At the r²SCAN0 level, monoclinic Na₂B₈O₁₃ (P2₁/c, no. 14) shows a heat of formation of -2.62 eV per atom. Measurements on it find a formation enthalpy of -1413.2 kcal/mol (298 K).
At the revPBE+D3 level, hexagonal close-packed Zn (remark: without LO-TO splitting) shows a top zone-centre optical mode of 192 1/cm. In the lab, Zn (P63/mmc) shows a highest zone-centre phonon of 4.57 THz (hcp, 80 K, Γ3+ mode).
According to DD-RSH-CAM with spin-orbit coupling, hexagonal Na₃Sb (P6₃/mmc, no. 194) (after r2SCAN+rVV10 structural relaxation) has a calculated E_gap of 1.18 eV. In experiments on it, the band gap is 1.1 eV (hexagonal, n-type photocathode).
According to MS2, D022 NbAl3 (I4/mmm) has a cell volume per atom of 15.8 A^3/atom.
At the HSEsol level, BaCuSeF (P4/nmm) shows a cell volume per atom of 19.8 A^3/atom.
At the revPBE level, C15 Laves phase CeIr₂ shows an a of 7.653 Å. In experiments on it, a = 7.581 Å (single crystal, single-crystal X-ray diffraction).
According to PBE0, tetragonal CuFeS₂ (I4̄2d, no. 122) has a calculated Eg^dir of 2.42 eV. Experimentally, CuFeS2 (I-42d) has a smallest direct gap of 0.76 eV (film, spectroscopic ellipsometry).
According to GGA-PBEsol, monoclinic Zn₂MoO₄(TeO₃) (P2₁, no. 4) has a cell volume per atom of 14.1 A^3/atom. Experimentally, Zn2MoO4(TeO3) (P21) has a volume of 14.14 Å³/atom (293 K, diffraction).
At the RPBE level, cubic Bi₁₂GeO₂₀ (I23, no. 197) shows an electronic dielectric constant of 5.93.
According to GGA-PBEsol, γ-TiAl (P4/mmm) has a modulus of elasticity in shear (isotropic) of 71.8 GPa, an aggregate Young's modulus of 180 GPa, an isotropic Poisson's ratio of 0.253, an elastic stiffness constant C11 of 211 GPa, an elastic stiffness constant C12 of 62.5 GPa and an elastic stiffness constant C13 of 92.2 GPa. When TiAl (γ, P4/mmm) is measured, the shear modulus is 75.7 GPa (298 K), the Young's modulus is 175 GPa and the Poisson's ratio is 0.238.
At the PBE0 level, CsCdInTe3 (C2/c) (on the r2SCAN+rVV10 structure) shows a calculated Eg^dir of 2.75 eV. Measurements on CsCdInTe3 (C2/c) find a band gap of 1.78 eV (monoclinic).
According to SCAN, ferroelectric LiNbO₃ has an a of 5.126 Å and a lattice constant c of 13.871 Å. In the lab, LiNbO3 (R3c) shows a = 5.151, c = 13.865 Å (300 K, diffraction).
At the optB88-vdW level, monoclinic NaH₃Se₂O₆ (P2₁/c, no. 14) shows a heat of formation of -1.11 eV per atom. As measured, it has a formation enthalpy of -1316.6 kJ/mol (single crystal, 298.15 K, solution/reaction calorimetry).
According to r²SCAN0, marcasite-type RuP₂ (Pnnm, no. 58) has a cell volume per atom of 14.2 A^3/atom. As measured, RuP2 (Pnnm) has a volume of 14.42 Å³/atom (diffraction).
According to GGA-PBEsol, ZnCo2O4 (Fd-3m) (remark: the highest polar mode's) has a frequency of the q = 0 transverse optical mode of 637 1/cm.
According to vdW-DF-cx, LiH (Fm-3m) has a cell volume per atom of 8.2 A^3/atom. Measurements on LiH (Fm-3m) find a volume of 8.16 Å³/atom (diffraction).
According to PBE0, tetragonal Zn₃P₂S₈ (P4̄n2, no. 118) has a cell volume per atom of 21.8 A^3/atom. When it is measured, the volume is 21.31 Å³/atom (diffraction).
At the rVV10 level, B3 BeTe shows a heat of formation of -0.32 eV per atom.
According to revPBE+D3, Bi2ZnB2O7 (Pba2) has a heat of formation of -1.75 eV per atom.
According to r²SCAN0, niggliite (PtSn) has a cell volume per atom of 19.8 A^3/atom. Measurements on it find a volume of 19.78 Å³/atom (diffraction).
At the AM05 level, cubic Eu₃S₄ (I4̄3d, no. 220) shows a magnetic moment of 2.71 μB per atom.
According to r²SCANh, body-centered cubic Rb has an a of 5.759 Å. Experiment gives it a = 5.605 Å (bcc).
According to optB88-vdW, half-Heusler GdPdBi has an elastic stiffness constant C33 of 123 GPa, an elastic stiffness constant C44 of 34.3 GPa and an elastic stiffness constant C66 of 34.3 GPa.
According to RPBE, inverse spinel NiFe₂O₄ (Imma, no. 74) has a modulus of elasticity in shear (isotropic) of 59.9 GPa, an aggregate Young's modulus of 160 GPa and an isotropic Poisson's ratio of 0.333. In experiments on NiFe2O4 (Fd-3m), the Young's modulus is 180 GPa and the Poisson's ratio is 0.327 (polycrystal, 298 K). In experiments on NiFe2O4 (trevorite, Fd-3m), the shear modulus is 71.3 GPa (ultrasonic).
At the PBE+D3 level, t-ZrO₂ (remark: of the electrons alone, at long wavelengths) shows a refraction index of 2.35 and a birefringence of 0.142. In the lab, ZrO2 (baddeleyite, P21/c) shows a size of the birefringence of 0.07 (single crystal, at 589 nm). In the lab, ZrO2 (tetragonal, P42/nmc) shows a refractive index of 2.05 (film, visible region, approximate).
According to r²SCAN0, scheelite LiYF₄ has a K0 of 90 GPa. Experiment gives LiYF4 (I41/a) a bulk modulus of 80 GPa (equation-of-state fit to experimental data).
At the r²SCAN level, RhGe (Pnma) shows a cell volume per atom of 15.1 A^3/atom. As measured, it has a volume of 15.01 Å³/atom (diffraction).
According to G₀W₀@HSE06, monoclinic ZnAs₂ (r²SCAN-relaxed geometry) has a calculated E_gap of 1.18 eV. Experiment gives it a band gap of 1.05 eV (monoclinic, exciton optical spectroscopy).
According to PBE+D3, MgCu2-type GdAl₂ has a modulus of elasticity in shear (isotropic) of 67.9 GPa, an aggregate Young's modulus of 160 GPa, an isotropic Poisson's ratio of 0.176, an elastic stiffness constant C11 of 178 GPa, an elastic stiffness constant C12 of 34.4 GPa and an elastic stiffness constant C13 of 34.4 GPa. Measurements on GdAl2 (Fd-3m) find a C11 of 169.3 GPa (4 K, measured elastic constants) and a C12 of 34.92 GPa (4 K, measured elastic constants).
At the GGA-PBEsol level, cubic YbAl₂ (Fd3̄m, no. 227) shows a cell volume per atom of 19.7 A^3/atom.
According to r²SCANh, A15 Cr₃Ir has a cell volume per atom of 13.9 A^3/atom. Experimentally, Cr3Ir (Pm-3n) has a volume of 12.71 Å³/atom (diffraction).
At the RPBE level, cubic perovskite TlMnCl₃ shows a heat of formation of -1.10 eV per atom.